Simulation summary

At the r²SCAN level, Fe3Ir4Si [I4/mmm, tetragonal] shows a cell volume per atom of 13.3 A^3/atom.
At the WC level, ZnSnP14 [Pnma, orthorhombic] (+1.5% uniaxial strain along [010]) shows a cell volume per atom of 19.5 A^3/atom.
At the MACE-MPA-0 (machine-learned potential) level, InCuSc2O4 [P-6m2, hexagonal] shows a cell volume per atom of 13.8 A^3/atom.
According to PET-MAD-S 1.6+D3(BJ) (machine-learned potential), AgLi2IrH6 [P-3m1, trigonal] (-1% biaxial strain in the (0001) plane) has a cell volume per atom of 9.8 A^3/atom.
At the PET-OMat-S (machine-learned potential) level, Mo2Pt3 [P3m1] (at 12 GPa) shows a cell volume per atom of 14.9 A^3/atom.
According to EAM (force field), Ni2Ag2Cu3Al3 [Cm, monoclinic] (at 12 GPa) (remark: doubtful: this method may have relaxed the cell to another structure than the given one) has a cell volume per atom of 13.5 A^3/atom.
At the HSE06+D3 level, CSe2 [Pnma, orthorhombic] shows a cell volume per atom of 33.3 A^3/atom.
At the PET-MAD-S 1.6 (machine-learned potential) level, orthorhombic SrCuO2 (at 10 GPa) shows a cell volume per atom of 13.0 A^3/atom.
At the r²SCAN level, VTaNbN3 [P3m1, trigonal] shows a cell volume per atom of 10.1 A^3/atom.
At the rev-vdW-DF2 level, LiNCO [Pm, monoclinic] shows a cell volume per atom of 11.0 A^3/atom.
According to Stillinger-Weber (force field), HgZn3S2Se2 [R3m, rhombohedral] (-1% biaxial strain in the (0001) plane) has a cell volume per atom of 22.2 A^3/atom.
Experimentally, ZrRuSi (P-62m) has a volume of 15.78 Å³/atom (diffraction). According to MS-B86bl, ZrRuSi [P-62m, hexagonal] has a cell volume per atom of 15.9 A^3/atom.
Measurements on C8H10ClN3O (P-1) at ambient pressure find a volume of 10.06 Å³/atom (150 K, diffraction). According to BEEF-vdW, C8H10ClN3O [P-1, triclinic] (at 0.5 GPa) has a cell volume per atom of 10.7 A^3/atom.
In the lab, unstrained HfRu (Pm-3m) shows a volume of 16.90 Å³/atom (diffraction). According to LAK, CsCl-type HfRu (+3% uniaxial strain along [111]) has a cell volume per atom of 17.6 A^3/atom.
At the r²SCAN+rVV10 level, W2MoVTe8 [P3m1] (+0.75% biaxial strain in the (0001) plane) shows a cell volume per atom of 26.2 A^3/atom.
At the rev-vdW-DF2 level, VMo2Se4Te2 [P3m1] shows a cell volume per atom of 22.5 A^3/atom.
At the GGA-PBEsol level, Mg2CuGaSe4 [Ama2] shows a cell volume per atom of 23.8 A^3/atom.
At the GGA-PBEsol level, W2NiAl3 [R-3m] shows a cell volume per atom of 13.6 A^3/atom.
Experimentally, C14H10N2 (P21/c) at ambient pressure has a volume of 9.51 Å³/atom (296 K, diffraction). At the SCAN+rVV10 level, C14H10N2 [P21/c, monoclinic] (at 0.5 GPa) shows a cell volume per atom of 8.5 A^3/atom.
At the SevenNet-0 (machine-learned potential) level, Ti4O5 [I4/m, tetragonal] (+2% biaxial strain in the (001) plane) shows a cell volume per atom of 10.5 A^3/atom.
According to GGA-PBEsol, UAl2 [Fd-3m] (+2.4% uniaxial strain along [001]) has a cell volume per atom of 18.7 A^3/atom.
Experimentally, LaGe (Cmcm) has a volume of 26.46 Å³/atom (diffraction). According to GGA-PBEsol, LaGe [P63/mmc] (started as NiAs type) has a cell volume per atom of 29.5 A^3/atom.
According to optB88-vdW, Sc2AuIn [P4/mmm, tetragonal] has a cell volume per atom of 21.1 A^3/atom.
At the rev-vdW-DF2 level, As2SSe2 [R-3m, rhombohedral] (+2.4% uniaxial strain along [11-20]) shows a cell volume per atom of 22.4 A^3/atom.